{"compound": "CuAl2-type Zr₂Ni", "system": "same cell size and shape as Zr₂Si", "method": "DFT-r2SCAN", "out-of-plane (c-axis) ρλ product [10⁻¹⁶ Ω m²]": 18.20}
{"compound": "B2 MgAg", "system": "+1.5% equibiaxial strain in (001)", "method": "PBE+D3(BJ)", "remark": "doubtful: the k-mesh, or the interpolation on it, may be too coarse", "lowest optical phonon frequency at Γ (imaginary shown as negative) [cm⁻¹]": 210.9}
{"compound": "TiNi", "space_group": "P4/nmm", "method": "DFT-r2SCAN", "mean density of states in a window of roughly ±0.2 eV centred on EF [states/eV per atom]": 1.178, "⟨vF⟩ [10⁵ m/s]": 2.246}
{"compound": "LiAg", "space_group": "R-3m", "method": "PBE+D4", "mean density of states in a window of roughly ±0.4 eV centred on EF [states/eV per atom]": 0.278}
{"compound": "NaAlGa", "space_group": "P4/nmm", "system": "same cell size and shape as NaAlSi", "method": "DFT-PBE", "mean density of states in a window of roughly ±0.2 eV centred on EF [states/eV per atom]": 0.381}
{"compound": "Rb2NiF6", "space_group": "Fm-3m", "expt.": "volume = 16.83 Å³/atom (diffraction)", "method": "DFT-PBEsol", "cell volume per atom [Å3/atom]": 17}
{"compound": "SnF₄", "space_group": "I4/mmm", "expt.": "volume = 13.01 Å³/atom (diffraction)", "method": "MACE-MPA-0+D3(BJ) (machine-learned potential)", "cell volume per atom [Å3/atom]": 14}
{"compound": "δ′-NbN", "space_group": "P6₃/mmc", "system": "+2% equibiaxial strain in (0001)", "expt.": "unstrained NbN (hexagonal, P63/mmc): a = 2.968, c = 5.548 Å; unstrained NbN (phase not stated): density = 8470 kg/m³", "method": "DFT-PBEsol", "cell parameter a [Å]": 3.017, "cell parameter along the c axis [Å]": 5.452, "crystal density [g/cc]": 8.261, "mean nearest-neighbour distance [Å]": 2.212, "shortest N–X distance (X in the first shell) [Å]": 2.212, "distance from nitrogen to the furthest atom in its first coordination sphere [Å]": 2.212}
{"compound": "ZnGeN2", "space_group": "R-3m", "system": "-0.5% biaxial strain in the (0001) plane", "method": "DFT-PBEsol", "isotropic shear modulus μ (Hill approximation) [GPa]": 105.4, "polycrystalline Young's modulus (Hill) [GPa]": 273.4, "c11 [GPa]": 464.0, "c12 [GPa]": 133.7, "c13 [GPa]": 98.60}
{"compound": "ZnHg₃S₄", "space_group": "P-43m", "method": "DFT-PBE", "cell volume per atom [Å3/atom]": 25}
{"compound": "Al₄AsP₃", "space_group": "P-43m", "method": "DFT-PBEsol", "electron band mass [m0]": 0.29}
{"compound": "Ga₂AlN₃", "space_group": "I-4m2", "system": "-0.5% equibiaxial strain in (001)", "expt.": "Ga2AlN3 (alloy, P63mc): band gap = 4.09 eV (film, photoluminescence peak)", "method": "DFT-HSE06", "calculated smallest valence-to-conduction band gap at the same k-point [eV]": 3.788}